Simulation summary

When the (112̄0) face of CoRh (space group R3̄m) (slab thickness = 6.6 Å) is calculated with GGA-PBE, the workfunction is 4.4 eV.
When the (001) face of Pt₄Ir (space group I4/m) (slab thickness = 7.9 Å) is calculated with PW91, the workfunction is 5.7 eV.
We ran GGA-PBE on the (11-20) surface of ScInAlN3 (space group P3m1) (4.7 Å film) and found that its workfunction is 4.5 eV.
When the (010) face of MnP-type CrP (space group Pnma) (slab thickness = 4.5 Å) is calculated with r²SCAN (remark: doubtful), the workfunction is 4.7 eV.
We ran GGA-PBEsol on the (112̄0) face of Al₂Ga₂PdGe (space group R3m) (slab thickness = 6.4 Å) and found that its workfunction is 4.4 eV.
When the (001) surface of WNbSi4 (space group I41/amd) (8.0 Å film) is calculated with GGA-PBEsol, the workfunction is 4.3 eV.
We ran WC on the (010) face of NbTiSi₂ (space group Cmmm) (slab thickness = 6.7 Å) and found that its workfunction is 3.6 eV.
When the (010) surface of Mo2C (space group Pbcn) (12.0 Å film) is calculated with GGA-PBE, the workfunction is 3.7 eV. When Mo2C (phase not stated) is measured, the work function is 4.74 eV.
When the (101̄0) face of Ni₂CoSi₆ (space group P3̄m1) (slab thickness = 13.2 Å) is calculated with revPBE, the workfunction is 4.5 eV.
When the (101̄0) face of 1T-PtTe₂ (slab thickness = 10.5 Å) is calculated with DFT-LDA, the workfunction is 5.1 eV. Measurements on PtTe2 (1T, P-3m1) find a work function of 4.65 eV (single crystal, (001) face, ultraviolet photoelectron spectroscopy).
We ran GGA-PBEsol on the (0001) surface of CrSn2 (space group P6222) (5.0 Å film) and found that its workfunction is 4.2 eV.
We ran GGA-PBEsol on the (001) face of β-FeB (slab thickness = 5.9 Å) and found that its workfunction is 4.8 eV. When FeB (Pnma) is measured, the work function is 3.6 eV.
When the (001) face of Ni₄HfAs₂ (space group P4₂/mnm) (slab thickness = 7.5 Å) is calculated with r²SCAN+rVV10, the workfunction is 4.7 eV.
When the (101) face of Sn₂Co (space group I4/mcm) (slab thickness = 6.1 Å) is calculated with r²SCAN, the workfunction is 4.4 eV.
We ran r²SCAN on the (001) face of VNb₂CN₂ (space group I4/mmm) (slab thickness = 6.7 Å) and found that its workfunction is 2.9 eV.
When the (100) face of Ni₂HfSi₂ (space group I4/mmm) (slab thickness = 5.6 Å) is calculated with GGA-PBEsol, the workfunction is 4.7 eV.
When the (101̄0) face of MoTaN₂ (space group P3̄m1) (slab thickness = 7.5 Å) is calculated with GGA-PBEsol, the workfunction is 4.5 eV.
We ran r²SCAN on the (100) face of IrNiSi₂ (space group Pmn2₁) (slab thickness = 3.4 Å) and found that its workfunction is 4.6 eV.
We ran PBE+rVV10L on a (111) film of Zr3Al (about 8 Å thick) and found that its workfunction is 4.1 eV.
We ran DFT-LDA on an atomically thin sheet of 3R-NbS₂ (space group R3m) (1L) and found that its workfunction is 6.3 eV.
We ran GGA-PBEsol on the (010) face of CuCdGe (space group Ima2) (slab thickness = 6.3 Å) and found that its workfunction is 4.3 eV.
When the (11-20) surface of ZrVC2 (space group R-3m) (7.8 Å film) is calculated with r²SCAN, the workfunction is 3.5 eV.
We ran GGA-PBEsol on the (001) face of rutile VO₂ (space group P4₂/mnm) (slab thickness = 7.1 Å) and found that its workfunction is 4.9 eV. As measured, VO2 (P21/c) has a work function of 4.81 eV.
When the (101̄0) face of InAl₂N₃ (space group P3̄m1) (slab thickness = 5.2 Å) is calculated with GGA-PBE, the workfunction is 3.8 eV.
When the (101) face of C16 CuAl₂ (slab thickness = 3.8 Å) is calculated with GGA-PBEsol, the workfunction is 4.5 eV.
When the (101̄0) face of anti-CdI2-type Ta₂C (slab thickness = 13.5 Å) is calculated with GGA-PBEsol, the workfunction is 3.7 eV.
When the (110) surface of tetragonal CrB (space group I41/amd) (5.1 Å film) is calculated with r²SCAN, the workfunction is 5.0 eV. Experiment gives CrB (Cmcm) a work function of 3 eV (thermionic emission).
When the Bi_Mo defect (next to 4 S and 2 Se) in a sheet of MoSSe (12.5% Bi doping) is calculated with GGA-PBEsol, the workfunction is 5.3 eV.
We ran optB88-vdW on the (101̄0) face of NiPtTe₂ (space group P3̄m1) (slab thickness = 7.2 Å) and found that its workfunction is 4.6 eV.
We ran r²SCAN on the (110) face of ReMoS₂Te₂ (space group Imm2) (slab thickness = 15.3 Å) and found that its workfunction is 4.7 eV.
We ran GGA-PBE on the (001) face of MoSi (space group P2₁3) (slab thickness = 9.8 Å) and found that its workfunction is 4.1 eV.
We ran DFT-LDA on the (001) face of BiPb (space group Fm3̄m) (slab thickness = 6.4 Å) and found that its workfunction is 4.5 eV.